DFT results

HSE06+D3 gives orthorhombic indium(II) sulfide a volume of 22.7 Å³/atom. Measurements on it find a volume of 23.29 Å³/atom (diffraction).